r²SCAN run on SrAu2 (space group Imma) finished: Sr a-axis RMS displacement at 298 K = 0.118 Å, RMS atomic displacement (Sr, b axis, 298 K) = 0.101 Å, r.m.s. amplitude of thermal vibration of Sr along the c-axis at T = 298 K = 0.115 Å, Au a-axis RMS displacement at 298 K = 0.110 Å, RMS atomic displacement (Au, b axis, 298 K) = 0.148 Å, r.m.s. amplitude of thermal vibration of Au along the c-axis at T = 298 K = 0.111 Å
r²SCAN run on Cu2O (space group Cmcm) finished: phonon frequency ω of the mode with the highest Raman intensity = 96 1/cm, area % of the strongest Raman peak = 75, scattering efficiency of the most intense Raman band = 1800 ×10⁻⁹ per cm per sr, Raman efficiency summed over all modes = 2400 ×10⁻⁹ per cm per sr, ⟨ε_∞⟩ = 7.76; vs experimental value: Cu2O (Pn-3m): electronic permittivity = 6.46
r²SCAN run on RhAsSe (space group P2_13), temp. 300 K finished: Λ_median of heat-carrying phonons = 68 nm, κ-weighted median phonon speed = 2.8 km/s, median relaxation time τ of the heat carriers = 25 ps
r²SCAN run on RbHgF5 (space group C2/m) finished: mean vibrational wavenumber of the Rb sublattice = 73 1/cm, mean vibrational wavenumber of the Hg sublattice = 143 1/cm, mean vibrational wavenumber of the F sublattice = 250 1/cm
r²SCAN run on SrCdOS (space group P63mc), at 300 K finished: frequency at 50% cumulative lattice thermal conductivity for 100 nm grains = 72 1/cm, frequency at 90% cumulative lattice thermal conductivity for 100 nm grains = 177 1/cm
r²SCAN run on Y6MnSn2S14 (space group P3), at 600 K finished: frequency ω at which the normalized cumulative κ_L reaches 50% = 38 1/cm, frequency ω at which the normalized cumulative κ_L reaches 90% = 110 1/cm
HSE run on BaSi7N10 (space group Pc), N 1s core level finished: binding energy relative to the valence band maximum = 394.90 eV
r²SCAN run on SrCu2As2 (space group I4/mmm) finished: calculated band gap E_g = 0.0 eV; vs experimental value: band gap = 0 eV (a metal, no gap)
r²SCAN+U run on Ca3Co2O6 (space group C2/c) (remark: has imaginary modes) finished: most imaginary phonon frequency = -63 1/cm, highest phonon frequency ω_max = 662 1/cm
HSE06 + SOC run on ZnBeTe2 (space group Pmn2_1), hole-type charge carriers finished: max. power factor/τ (T = 300 K) = 5.3 ×10¹⁰ W/(m K² s), max. power factor/τ (T = 600 K) = 17 ×10¹⁰ W/(m K² s), max. power factor/τ (T = 900 K) = 30 ×10¹⁰ W/(m K² s)
r²SCAN+rVV10 run on SnI2O6F2 (space group P2_1) (remark: without LO-TO splitting) finished: top zone-centre optical mode = 841 1/cm
r²SCAN + SOC run on AgBiP2S6 (space group P-1), electron carriers (remark: The undoped crystal's own electrons and holes change the coefficient by 10 μV/K or more up to 10¹⁸ per cm³ at 900 K, and the second set's often at heavier doping and lower temperature too. Those values hang on the gap, and on giving electrons and holes the same relaxation time. r2SCAN usually makes a gap too narrow. HSE06 gives these bands a gap of 1.56 eV) finished: Seebeck coefficient (1e+18 cm⁻³ doping, 300 K) = -430 μV/K, Seebeck coefficient (1e+19 cm⁻³ doping, 300 K) = -238 μV/K, Seebeck coefficient (1e+20 cm⁻³ doping, 300 K) = -86 μV/K, Seebeck coefficient (1e+21 cm⁻³ doping, 300 K) = -21 μV/K
PBEsol + SOC run on Co2Si-type Pd2Sn finished: ρ(300 K) = 20 μΩ·cm
r²SCAN run on Ba3B6O11F2 (space group P2_1) finished: ε_inf = 2.75, phonon contribution to the static permittivity = 5.89, RI = 1.66, birefringence = 0.048, sub-gap reflectivity R = 0.061, optical polarizability = 23.4 Å³ per formula unit
r²SCAN run on Cu3TaSe2S2 (space group Cmm2) finished: position of the strongest infrared absorption band = 405 1/cm, intensity of the strongest IR band = 144 km/mol, IR intensity summed over all modes = 323 km/mol, highest polar longitudinal optical phonon frequency = 415 1/cm
r²SCAN run on Ba2B2O5 (space group P2_1/c) finished: O a-axis RMS displacement at 298 K = 0.130 Å, RMS atomic displacement (O, b axis, 298 K) = 0.102 Å, r.m.s. amplitude of thermal vibration of O along the c-axis at T = 298 K = 0.125 Å
r²SCAN run on TmPS (space group Pnma), at 600 K finished: frequency ω at which the normalized cumulative κ_L reaches 50% = 71 1/cm, frequency ω at which the normalized cumulative κ_L reaches 90% = 167 1/cm
r²SCAN run on Ta2O5 (space group C2/m) finished: enthalpy of formation = -3.1 eV atom⁻¹; vs experimental value: Ta2O5 (phase not stated): formation enthalpy = -2031.8 kJ/mol
r²SCAN run on YBi(PO4)2 (space group I-4m2), at 600 K finished: frequency ω at which the normalized cumulative κ_L reaches 50% = 63 1/cm, frequency ω at which the normalized cumulative κ_L reaches 90% = 298 1/cm
r²SCAN+rVV10 and r²SCAN run on Sr3Ca5Te8 (space group R-3m) finished: Fröhlich polaron constant α of conduction electrons = 1.22, conduction-band polaron binding energy = 31 meV, electron polaron effective mass = 0.46 m_0, Fröhlich α (holes) = 1.37, binding energy of the hole polaron = 35 meV, polaron-renormalised hole mass = 0.71 m_0
HSE06 + SOC run on Sr2TeF2 (space group I4/mmm), electrons finished: max. power factor/τ (T = 300 K) = 10 ×10¹⁰ W/(m K² s), max. power factor/τ (T = 600 K) = 23 ×10¹⁰ W/(m K² s), max. power factor/τ (T = 900 K) = 37 ×10¹⁰ W/(m K² s)
r²SCAN+rVV10 run on SbTeI (space group C2/m) finished: vibrational Helmholtz free energy at 50 K = 14 meV atom⁻¹, vibrational Helmholtz free energy at 100 K = 5 meV atom⁻¹, vibrational Helmholtz free energy at 200 K = -29 meV atom⁻¹, vibrational Helmholtz free energy at 298 K = -76 meV atom⁻¹, vibrational Helmholtz free energy at 600 K = -262 meV atom⁻¹, vibrational Helmholtz free energy at 1000 K = -569 meV atom⁻¹
r²SCAN + SOC run on Sc2MoO6 (space group P4_2/mnm), hole-type charge carriers finished: Seebeck coefficient (1e+18 cm⁻³ doping, 300 K) = 591 μV/K, Seebeck coefficient (1e+19 cm⁻³ doping, 300 K) = 394 μV/K, Seebeck coefficient (1e+20 cm⁻³ doping, 300 K) = 204 μV/K, Seebeck coefficient (1e+21 cm⁻³ doping, 300 K) = 59 μV/K
HSE06 + SOC run on ε-VO(PO4) (space group Cc), hole-type charge carriers finished: Seebeck coefficient (1e+18 cm⁻³ doping, 600 K) = 786 μV/K, Seebeck coefficient (1e+19 cm⁻³ doping, 600 K) = 588 μV/K, Seebeck coefficient (1e+20 cm⁻³ doping, 600 K) = 390 μV/K, Seebeck coefficient (1e+21 cm⁻³ doping, 600 K) = 193 μV/K